Simulation summary

PtAlPb (F-43m) / GGA-PBEsol / lowest zone-center optical phonon frequency (negative if imaginary) 134.2 cm⁻¹
ordered PbSe$_{0.5}$Te$_{0.5}$ (R-3m), biaxial ε$_{∥}$ = +1.5%, (0001) plane / GFN1-xTB (tight binding) (remark: without LO-TO splitting) / highest optical phonon frequency at Γ 182 cm⁻¹
Al2 B3 Ga2 P7 (Imm2) / GGA-PBEsol / formation energy per atom -0.28 eV per atom
In (Pm-3n) / mBEEF / atomic volume 26.6 Å³/atom [measured: In (I4/mmm): volume 26.02 Å³/atom (diffraction)]
S8 Ta2 V1 W1 (Pmm2) / HISS / total magnetic moment per atom 0.17 μB per atom
Mg1 O2 Sr1 (P4/nmm) / GGA-PBEsol (remark: doubtful: two programs disagree under PBEsol) / lowest zone-center optical phonon frequency (negative if imaginary) 53.90 cm⁻¹
ordered Ga$_{0.8}$Al$_{0.2}$As (I-4) / HISS (remark: without LO-TO splitting) / highest optical phonon frequency at Γ 363 cm⁻¹
Al2 Nb1 (P2/m) / HSE / theoretical VBM–CBM gap 0.00 eV
half-Heusler HfPtGe (F-43m) / GGA-PBEsol / CBM effective mass 1.00 m₀
P1 S2 Se1 Te1 Tl1 (P1) / SCAN / theoretical minimum vertical band gap 0.975 eV
Cd1 F6 Th1 (Fm-3m) / GGA-PBEsol / atomic volume 21.9 Å³/atom
HfZrCo2As2 (P-4m2) / HSE / atomic volume 15.9 Å³/atom
Cs2 Na2 Te4 Ti1 (C222) / MACE-MPA-0 (machine-learned potential) / atomic volume 43.6 Å³/atom
Cl5 Cs2 Ge1 I1 (I4mm) / optB88-vdW / CBM effective mass 0.50 m₀
Cu1 Pd2 Zn1 (Fm-3m), biaxial ε$_{∥}$ = +0.8%, (110) plane / CHGNet 0.3.0 (machine-learned potential) / strain-induced change in total energy 0.793 meV per atom / average in-plane stress (σ$_{xx}$ + σ$_{yy}$)/2 (tensile > 0) 1.095 GPa
Ba1 O3 Pb1 (I4/mcm), same cell size and shape as BaZrO$_{3}$ / r²SCAN / highest zone-center phonon frequency of the computed cell 706.6 cm⁻¹
Sb1 Se3 Si1 (R-3) / SevenNet-0+D3(BJ) (machine-learned potential) / atomic volume 25.1 Å³/atom
Ba1 Li4 P2 (R-3m) / PET-OMAD-S (machine-learned potential) / bulk modulus B 40 GPa
ordered Rb$_{0.5}$Cs$_{0.5}$ZnAs$_{0.25}$P$_{0.75}$ (Cm) / HSE / theoretical VBM–CBM gap 1.25 eV
ordered Cs$_{0.25}$Rb$_{0.75}$CN (Fmm2) / HSE / crystal density 2.432 g cm⁻³ / mean nearest-neighbour (NN) spacing 1.805 Å / unit-cell edge length a 9.196 Å / cell parameter along the b axis 13.25 Å / unit-cell parameter c 11.06 Å / Rb–neighbour distance averaged over the 8 closest atoms 3.244 Å
Al6 Co1 Pd4 Ru1 (I4/mmm) / r2SCAN+rVV10 / formation energy per atom -0.81 eV per atom
Ni1 Ru5 (P-6m2), same cell size and shape as Ru$_{5}$Pt / GGA-PBEsol / electronic DOS in a window of about ±0.2 eV centered on the Fermi energy 1.062 states/eV per atom / orientationally averaged unscreened plasma frequency 6.679 eV / basal-plane Drude plasma energy ħω_p 7.194 eV / c-axis Drude plasma frequency 5.506 eV / directionally averaged resistivity–mean free path product 5.777 10⁻¹⁶ Ω m² / bulk resistivity × MFP, basal plane 5.077 10⁻¹⁶ Ω m²
Al1 Cu1 Ru2 (P4/mmm) / GGA-PBEsol / elastic tensor component C$_{33}$ 302.0 GPa / elastic tensor component C$_{44}$ 174.5 GPa / orientationally averaged unscreened plasma frequency 5.923 eV / basal-plane Drude plasma energy ħω_p 5.838 eV / c-axis Drude plasma frequency 6.088 eV / directionally averaged resistivity–mean free path product 6.950 10⁻¹⁶ Ω m²
ordered MgSe$_{0.5}$Te$_{0.5}$ (P3m1), pressurized to 6 GPa / mBEEF / atomic volume 26.6 Å³/atom